When Sn2CdPb3Te4Se2 in Cmmm, #65 is calculated with DFT (PBEsol), the volume per atom is 30.1 Å³/atom.
We ran MACE-MPA-0 (machine-learned potential) on ScAlO3 (scandium aluminate) in C2/m, #12 and found that its volume per atom is 10.6 Å³/atom. In the lab, ScAlO3 (Pnma) shows a volume of 9.30 Å³/atom (293 K, diffraction).
When AuCuZr4Se8 in F-43m, #216 is calculated with MACE-MPA-0 (machine-learned potential), the volume per atom is 24.5 Å³/atom.
We ran PET-OMat-S+D3(BJ) (machine-learned potential) on SiGe2N4 in P21/m and found that its volume per atom is 11.8 Å³/atom.
We ran DFT (PBE) on spinel Cr2CuSe4 and found that its volume per atom is 20.1 Å³/atom. Measurements on Cr2CuSe4 (Fd-3m) find a volume of 19.72 Å³/atom (293 K, diffraction).
We ran MACE-MPA-0 (machine-learned potential) on TiWC2 in P-6m2, #187 and found that its volume per atom is 12.0 Å³/atom.
When TaP (tantalum phosphide) in P-6m2, #187 is calculated with DFT (PBEsol), the volume per atom is 15.5 Å³/atom.
We ran DFT (PBEsol) on ordered Ta0.25Nb0.75N in Imm2, #44 and found that its volume per atom is 10.4 Å³/atom.
When NiIrSi2 in Pmn21 is calculated with DFT (PBEsol), the volume per atom is 13.2 Å³/atom.
When PdLi2O2 in Immm, #71 is calculated with CHGNet 0.3.0 (machine-learned potential), the volume per atom is 10.8 Å³/atom. Measurements on PdLi2O2 (Immm) find a volume of 10.41 Å³/atom (diffraction).
We ran optB88-vdW on ordered Al0.5Ga0.5P in P-4m2, #115 and found that its volume per atom is 20.9 Å³/atom.
We ran MACE-MPA-0 (machine-learned potential) on WTa2N3 in R32, #155 and found that its volume per atom is 10.5 Å³/atom.